First-principles data

Compound, Symmetry, System, Method, Remark, Result, expt.
CuOSc2, #160, "+3% biaxial strain in (0001), no Poisson relaxation", DFT-PBEsol, -, "density of states within about 0.2 eV of the Fermi level 0.793 states/eV per atom; mean Fermi velocity 2.266 10⁵ m/s; energy relative to the unstrained cell 19.81 meV/atom; mean in-plane stress, positive in tension 6.964 GPa", -
ordered EuCuSi0.5Ge0.5, #187, -, PBEsol+U, -, density of states within about 0.2 eV of the Fermi level 0.819 states/eV per atom; spin polarisation near the Fermi level -16.70 %; largest spin moment on one atom 6.705 μB, -
H2SnTe, #166, -, r2SCAN+rVV10, -, density of states within about 0.2 eV of the Fermi level 0.384 states/eV per atom, -
AgNi5, #123, -, LDA (VWN), -, density of states within about 0.2 eV of the Fermi level 1.573 states/eV per atom; spin polarisation near the Fermi level -75.75 %; largest spin moment on one atom 0.655 μB, -
Nb2Sn, #65, -, AM05, -, density of states within about 0.2 eV of the Fermi level 0.607 states/eV per atom, -
SnV5, #65, -, r2SCAN+SOC, -, density of states within about 0.2 eV of the Fermi level 0.864 states/eV per atom, -
Na2SSnTe3Zn, #8, -, vdW-DF, -, density of states within about 0.2 eV of the Fermi level 0.074 states/eV per atom, -
Nb3VZn2C2, P3m1, -, DFT-r2SCAN, -, density of states within about 0.2 eV of the Fermi level 0.418 states/eV per atom, -
Al4CuPtZr2, #38, -, optB86b-vdW, -, density of states within about 0.2 eV of the Fermi level 0.554 states/eV per atom, -
CaInSY2, #123, fixed CaLa2InS cell, DFT-PBEsol, -, density of states within about 0.2 eV of the Fermi level 0.537 states/eV per atom, -
BaSrCa2Li, P4/mmm, -, DFT-HSE06, -, density of states within about 0.2 eV of the Fermi level 1.139 states/eV per atom, -
C2Ta3Ti, #6, -, SCAN, -, density of states within about 0.2 eV of the Fermi level 0.586 states/eV per atom, -
Co6MoTa, #187, fixed TaMoRh6 cell, LDA (VWN), -, density of states within about 0.2 eV of the Fermi level 1.115 states/eV per atom; spin polarisation near the Fermi level -45.69 %; largest spin moment on one atom 0.653 μB, -
Pd3Pt2, #139, -, DFT (LDA), -, density of states within about 0.2 eV of the Fermi level 1.957 states/eV per atom, -
RhPdZnAl, P4mm, at 12 GPa, DFT-r2SCAN, -, density of states within about 0.2 eV of the Fermi level 0.264 states/eV per atom; mean Fermi velocity 6.644 10⁵ m/s, -
CuVZr, #74, -, DFT (LDA), -, density of states within about 0.2 eV of the Fermi level 1.547 states/eV per atom, -
C3NTi4, #221, -, MS2, -, density of states within about 0.2 eV of the Fermi level 0.204 states/eV per atom, -
Ag3Cd2, #71, uniaxial strain ε = -4.5% along [001], LDA (VWN), -, density of states within about 0.2 eV of the Fermi level 0.283 states/eV per atom, -
Mo2Te6Ti, #148, fixed Hf2TiTe6 cell, LDA+SOC, -, density of states within about 0.2 eV of the Fermi level 0.936 states/eV per atom; largest spin moment on one atom 0.001 μB, -
ordered PdIn0.5Al0.5, #123, -, DFT-PBEsol, -, density of states within about 0.2 eV of the Fermi level 0.335 states/eV per atom; shear modulus (Hill average) 45.79 GPa; Young's modulus (Hill average) 124.5 GPa; elastic constant C11 189.4 GPa; elastic constant C12 132.6 GPa; elastic constant C13 125.0 GPa, -
AlB2-type B2Y, #191, -, DFT-r2SCAN, -, density of states within about 0.2 eV of the Fermi level 0.286 states/eV per atom; mean Fermi velocity 6.503 10⁵ m/s, -
α-Co, #194, -, DFT-HSE06, doubtful: it relaxed to a cell whose proportions differ from the given one's by over 8%, density of states within about 0.2 eV of the Fermi level 0.679 states/eV per atom; spin polarisation near the Fermi level -67.98 %; largest spin moment on one atom 2.234 μB, "ordered moment 1.71 μB (powder, for Co)"
HfNbZnIn, P4mm, -, DFT (LDA), -, density of states within about 0.2 eV of the Fermi level 0.595 states/eV per atom; mean Fermi velocity 3.888 10⁵ m/s, -
As2In3, #166, -, optB88-vdW, -, density of states within about 0.2 eV of the Fermi level 0.384 states/eV per atom, -